DFT results

Heusler Co2MnSi | LDA | net magnetic moment 1.25 μB per atom [lab value: saturation moment per atom 1.225 μB]
Al2NP (No. 156), (10-10) in-plane biaxial strain of -2.25% | LDA | volume 14.2 Å³ per atom
TiTa2NbSi8 (Pmm2) | MACE-MPA-0 (machine-learned potential) (remark: without LO-TO splitting) | highest zone-center phonon frequency 412 cm⁻¹
IrRb2F6 (No. 164) | vdW-DF-C09 | net magnetic moment 0.11 μB per atom
ordered Hf0.75Zr0.25N (No. 12), (010) in-plane biaxial strain of -1% | PBE | longest distance from N to its first shell of neighbours 2.308 Å | strain normal to the (010) plane 0.737 %
AuBe5-type Ni5Zr | WC | density of states within about 0.2 eV of the Fermi level 1.198 states/eV per atom | spin polarisation near the Fermi level -20.38 % | largest spin moment on one atom 0.228 μB
ordered Sn0.5Si0.25Ge0.25O2 (No. 59) | r2SCAN | hole mass (harmonic mean over directions) 1.427 m_e | energy relative to the Imm2 order -3.241 meV/atom
Zn2SeTe (P3m1), +3% biaxial strain in the (0001) plane | HSE06@PBE | calculated smallest direct gap 1.311 eV [lab value: unstrained ZnSe0.5Te0.5 (alloy, F-43m): band gap 2.3 eV]
SnWO5 (Pmc21), +1.6% biaxial strain in the (100) plane | PBE | mean electron effective mass 0.87 electron masses
ordered Zr0.5Ti0.5O2 (No. 115) | MACE-MPA-0+D3(BJ) (machine-learned potential) | formation energy -3.27 eV per atom [lab value: ZrTiO4 (alloy, Pbcn): formation enthalpy -2024 kJ/mol (298 K, oxide-melt solution calorimetry)]
Hg2P3 (No. 12) | SevenNet-0 (machine-learned potential) (remark: doubtful: it relaxed to a cell whose proportions differ from the given one's by over 8%) | formation energy 0.04 eV per atom
TiZnMnO4 (No. 74), -0.75% uniaxial deformation along [001] | PBE | volume 11.3 Å³ per atom